Crystal, Space group, System, Functional, Remark, Result, expt.
SnSiO4, P-421m, "(100) surface, 9.1 Å film", r2SCAN, -, mean distance to the nearest neighbour 1.751 Å; distance between the film's outermost nuclei 8.702 Å; shortest distance between two atoms 1.625 Å, -
ordered In0.5Al0.5P0.5Sb0.5, "Pmm2, no. 25", "neutral P antisite on the In site, 32-atom cell, μi = μi(pure element)", PBE+D3(BJ), doubtful: it includes the strain energy of another functional's geometry, defect formation energy 1.63 eV, -
InScO3, R3c, "Pb substituting for In, 1 in 8", PBE, -, substitution energy 2.18 eV, -
CsRbFCl, "P4mm, no. 99", "(110) facet, film 9.5 angstroms in thickness", HSE03, -, calculated band gap 5.61 eV, -
RbKNiF6, "F-43m, no. 216", -, PBEsol, -, highest zone-centre vibration of the computed cell 635.5 cm⁻¹; energy of mixing from K2NiF6 and Rb2NiF6 in the Fm-3m structure 3.466 meV/atom; shear modulus (Hill average) 10.29 GPa; Young's modulus (Hill average) 26.61 GPa, -
wurtzite AlP, -, "(10-10) facet, film 6.7 angstroms in thickness", r²SCAN+D3(BJ), doubtful: it includes the strain energy of another functional's geometry, surface energy 1.03 J/m², -
fcc Al, -, "(110) facet, film 8.5 angstroms in thickness", vdW-DF-cx, -, work function 3.73 eV, "work function 4.28 eV (fcc, (110) face)"
NbWS2Se2, "P3m1, no. 156", "P replacing Se (next to 3 Nb), substituted fraction x = 1/8", PBE+D3(BJ), -, substitution energy 1.55 eV, -
ordered Hg0.8Zn0.2Se, "R3m, no. 160", "(11-20) facet, film 4.3 angstroms in thickness", r²SCAN+D3(BJ), -, ionization potential 5.61 eV, -
Si2CGe, "Cm, no. 8", "N replacing C (site 1 of 2), N doping level: 25%", GFN1-xTB (tight binding), -, density of states within about 0.4 eV of the Fermi level 0.206 states/eV per atom, -
LaIrNiAs2, "P4/nmm, no. 129", -, PBE, -, lattice constant a 4.350 Å; lattice constant c 9.743 Å; density 9.719 g/cm³; mean distance to the nearest neighbour 2.623 Å; shortest distance between two atoms 2.477 Å, -
AgAl, "P-6m2, no. 187", "(11-20) facet, film 4.4 angstroms in thickness", PBEsol, doubtful, density of states within about 0.2 eV of the Fermi level 0.513 states/eV per atom, -
EuF2, "Fm-3m, no. 225", "(111) facet, film 13.3 angstroms in thickness", PBEsol, doubtful, work function 1.78 eV, -
Mg2AsI, R3m, "(11-20) surface, 6.6 Å film", PBE, doubtful: the cell's symmetry or starting geometry may have kept it from a lower structure, surface energy 0.32 J/m², -
Al3GaP4, P-43m, -, PET-MAD-S 1.6 (machine-learned potential), -, longitudinal speed of sound in a polycrystal 7.176 km/s; transverse speed of sound in a polycrystal 4.146 km/s; elastic Debye temperature 501.0 K, -
CoNi2Si6, Immm, -, PW91, -, energy of formation -0.40 eV per atom, -
Sc5GaN6, "C2/m, no. 12", "Sn replacing Sc (site 1 of 3), substituted fraction x = 1/10", PET-OMat-S (machine-learned potential), -, substitution energy 5.27 eV, -
ordered In0.2Al0.8Sb, "Imm2, no. 44", -, PBE, -, lattice constant a 4.463 Å; lattice constant b 22.30 Å; lattice constant c 6.304 Å; density 4.402 g/cm³; mean distance to the nearest neighbour 2.710 Å; shortest distance between two atoms 2.693 Å, -
PtTe, R-3m, "neutral Pt vacancy, 28-atom cell, Pt-rich", PBE, doubtful: it includes the strain energy of another functional's geometry, defect formation energy 1.56 eV, -
WSeTe, P63mc, "sheet, 1 layer", LDA, doubtful, electron affinity 3.59 eV, -
ordered Hf0.5Ti0.5Si2, "P2/c, no. 13", "(001) facet, film 6.3 angstroms in thickness", PBE, doubtful: it includes the strain energy of another functional's geometry, surface energy 2.07 J/m², -
Ni4CuAuIn6, Immm, -, LDA, -, highest zone-centre vibration of the computed cell 246.3 cm⁻¹; energy of mixing from Ni2AuIn3 and Ni2CuIn3 in the Cmmm structure 7.944 meV/atom, -
Na2AgCu3Cl6, "P31m, no. 157", -, PBE+rVV10L, -, calculated band gap 0.80 eV, -
ordered Zr0.5Hf0.5C, "R-3m, no. 166", "(10-10) facet, film 5.7 angstroms in thickness", r2SCAN, -, work function 3.94 eV, -